Calculated properties

GaAlP2 (P-4m2); DFT-PBE; volume 21 Å³ per atom
In3AlN4 (Pc), +2% biaxial strain in the (001) plane; DFT-r2SCAN; volume 14 Å³ per atom
In2AlPSb2 (P3m1), at 2 GPa; PET-OMat-S (machine-learned potential); volume 30 Å³ per atom
LiCuClBr (R3m); DFT-PBE; volume 22 Å³ per atom
Pt5S4 (P21/c); DFT-r2SCAN; volume 17 Å³ per atom
Ge$_3$Bi$_2$Te$_6$ (R3m), -0.5% (0001) biaxial strain; r2SCAN+rVV10; volume 30 Å³ per atom [experiment: unstrained Ge3Bi2Te6 (R3m): volume 28.37 Å³/atom (diffraction)]
HfNbN$_2$ (P$\bar{6}$m2); DFT-PBE; volume 11 Å³ per atom
Pb$_2$ZrTiO$_4$S$_2$ (I4mm); DFT-PBE; volume 18 Å³ per atom